Simulation summary

tetragonal Ag2GaAlS4 in I-4 / Boltzmann equation in r2SCAN / wave-like tunneling fraction of the lattice thermal conductivity at room temperature from the Boltzmann transport equation with r2SCAN: 13.00 % / r2SCAN anisotropy ratio (max/min) of the lattice thermal conductivity κ_L at room temperature: 1.25 / smallest principal value of the lattice thermal conductivity tensor at room temperature calculated with the r²SCAN functional: 0.83 W m-1 K-1 / mean fractional phonon linewidth ⟨Γ/ω⟩ at room temperature from r²SCAN: 3.8 % / directionally averaged lattice thermal conductivity κ_L at room temperature from the r2SCAN phonon BTE: 0.97 W m-1 K-1
monoclinic SrBi4S7 in Cm / the Bethe-Salpeter equation for an X-ray absorption spectrum (on r2SCAN's bands) (remark: at one of S's 7 sites) / σ_abs at the first S K-edge XAS peak (BSE): 0.32 Mb
CuBe2GaSe4 in I-4, temperature: 300 / r²SCAN / phonon thermal conductivity κ_ph in the direction where it is highest, from the Boltzmann equation with r2SCAN at room temperature: 14.84 W m-1 K-1 / isotope-pure κ_ph at room temperature, averaged over directions (BTE, r2SCAN): 15.05 W m-1 K-1 / relative weight of four-phonon processes in the scattering of heat-conducting phonons at room temperature (r2SCAN Boltzmann transport): 8.1 % / Λ at κ_cum/κ_L = 0.5 (r2SCAN phonon BTE, 300 K): 255.0 nm / r2SCAN phonon thermal conductivity in the a direction at room temperature from Boltzmann transport theory: 14.84 W m-1 K-1 / phonon thermal conductivity along b at room temperature from r²SCAN Boltzmann transport calculations: 14.84 W m-1 K-1
triclinic BaSi7P10 in P1 / DD-RSH-CAM with spin-orbit coupling / calculated difference between the lowest direct and fundamental band gaps (E_dir − E_g) in DD-RSH-CAM: 0.10 eV
Mg2Cd2Te3Se in C2, temperature: 300, mass of: Cd, mass: 24.3 / Boltzmann equation in r2SCAN+rVV10, with Cd's mass set to 24.3 / coherence fraction κ_C/(κ_P + κ_C) at room temperature from r2SCAN BTE calculations with one element's mass modified: 1.33 % / 4-phonon to total scattering rate ratio τ_4ph⁻¹/τ_tot⁻¹ for heat-carrying modes with one element's mass rescaled (phonon BTE, r2SCAN, 300 K): 18.9 % / phonon mean free path at 50% cumulative lattice thermal conductivity at room temperature (BTE, r2SCAN, one element's mass changed): 131.5 nm / κ_ph,a (300 K, r2SCAN BTE, modified mass for one atomic species): 6.78 W m-1 K-1 / κ_l,b (300 K, BTE, r2SCAN, mass substitution on one element): 7.01 W m-1 K-1 / lattice thermal conductivity along the c axis at room temperature (BTE, r2SCAN, one element's mass modified): 6.50 W m-1 K-1
tetragonal Sr2Cu2ZnO2S2 in I4/mmm / HSE06 / volume per atom: 15.9 Å³ per atom
trigonal K3Lu(PO4)2 in P-3, gap: HSE06, wavelength: 589, thickness: 500 / r2SCAN with independent particles and HSE06's gap, at long wavelengths / independent-particle refractive index in the long-wavelength limit: 1.612 / long-wavelength birefringence in the independent-particle approximation: 0.008
orthorhombic ZrTiO4 in P21212 / r²SCAN / formation energy per atom: -3.48 eV per atom [experimental value: ZrTiO4 (alloy, Pbcn): formation enthalpy -2024 kJ/mol (298 K, oxide-melt solution calorimetry)]
PtGaGe in F-43m / r²SCAN / photon-energy span of the hyperbolic band: 0.00 eV / CIELAB chroma: 5 / L*: 78 / a*: 5 / b* value: 3 / minimum plasma frequency over polarization directions: 6.96 eV
Ba2WO5 in Pnma / r2SCANh, of the electrons alone, at long wavelengths / birefringence: 0.073 / optical index n: 2.011
hexagonal GeTe2 in P63/mmc / r2SCAN+D4 / density: 5.70 g/cm^3 / energy above the convex hull of competing phases: 162 meV atom⁻¹ / electronic density of states at the Fermi level N(E_F): 0.61 per eV per atom
RuZn in P4/nmm / r²SCAN / net magnetic moment μ: 0.00 Bohr magnetons per atom
tetragonal Ag2InBSe4 in I-4 / r2SCANh / calculated E_g (direct): 1.68 eV / calculated band gap with SOC: 1.54 eV / density: 5.83 g/cm^3 / energy above the convex hull of competing phases: 29 meV atom⁻¹
orthorhombic Sn2Te in Cmcm / optB86b-vdW / density: 5.56 g/cm^3 / energy above the convex hull of competing phases: 185 meV atom⁻¹ / electronic density of states at the Fermi level N(E_F): 0.16 per eV per atom
Cu3NbTe2Se2 in Cmm2 / HSE06 / calculated E_g (direct): 2.12 eV
orthorhombic BaDy2O4 in Pnma / r²SCAN (remark: 4f moments left out) / net magnetic moment μ: 0.00 Bohr magnetons per atom